Calculated properties

formula & symmetry & system & method & magnetization M [Bohr magnetons per atom] & expt. \\
\hline
fcc Co & - & - & AM05 & 1.62 & saturation moment per atom 1.75 μB (fcc) \\
CdI2-type Cl$_2$Fe & - & - & PW91 & 1.33 & Cl2Fe (R-3m): saturation moment per atom 1.467 μB (single crystal, in a saturating field, 4.2 K, saturation magnetisation above the metamagnetic transition) \\
Fe$_2$NiO$_3$(001) slab & I4/mmm, #139 & 6.5 Å film & PBE & 1.67 & - \\
Co$_3$Fe(100) slab & P2/m, #10 & 8.4 Å film & PBEsol & 1.92 & - \\
FeLiO$_2$(001) slab & I4$_1$/amd, #141 & 8.1 Å film & PBEsol & 0.91 & - \\
1T-Te$_2$V & - & sheet, 4 layers & LDA & 0.20 & - \\
Fe$_3$NiPdPt & Amm2, #38 & - & PBE & 1.65 & - \\
ferrite (Fe) & - & (111) surface plane, 6.5 Å film & LDA & 2.54 & - \\
AuTi & - & (110) film, about 7 Å thick, with Pd for the outermost Au & LDA & 0.20 & - \\
MoFe2B4 & Immm & (001) surface, 6.3 Å film & optB86b-vdW & 0.44 & - \\
D019 MoCo3 & P63/mmc & (10-10) surface, 13.3 Å film & PBE & 0.35 & - \\
brucite-type FeH$_2$O$_2$ & - & sheet, 1 layer & rev-vdW-DF2 & 0.80 & - \\
MnNb(010) slab & Cmmm, #65 & 8.9 Å film & LDA & 0.26 & - \\
ordered Nb$_{0.5}$Ta$_{0.5}$TiO$_4$ & C2/m, #12 & - & PBEsol & 0.08 & - \\
CoFeNi(11-20) slab & P3m1, #156 & 4.9 Å film & PBEsol & 1.71 & - \\
C38-type AlGeMn(100) slab & - & 7.7 Å film & LDA & 0.74 & - \\
CoCu & P-6m2 & (11-20) surface, 5.0 Å film & PBE & 0.88 & - \\
ordered Hf$_{0.5}$Ti$_{0.5}$VO$_4$ & Pm, #6 & - & PW91 & 0.17 & - \\
Ta2TiVSe8 & C2/m & - & PBE & 0.18 & - \\
Ni & - & - & PBEsol & 0.63 & saturation moment per atom 0.604 μB (fcc) \\
ordered CrBr$_{0.5}$Cl$_{2.5}$ & - & sheet & HSEsol & 0.75 & - \\
L12 Fe$_3$Ni(111) slab & Pm-3m, #221 & 6.0 Å film & PBEsol & 2.16 & - \\
hexagonal FeGe & P6/mmm & - & LDA & 0.60 & FeGe (cubic B20, P213): saturation moment per atom 0.5 μB \\
BrCrS & Pmmn, #59 & - & r2SCAN+rVV10 & 1.00 & saturation moment per atom 0.9167 μB (orthorhombic layered van der Waals, single crystal, in a saturating field, magnetization) \\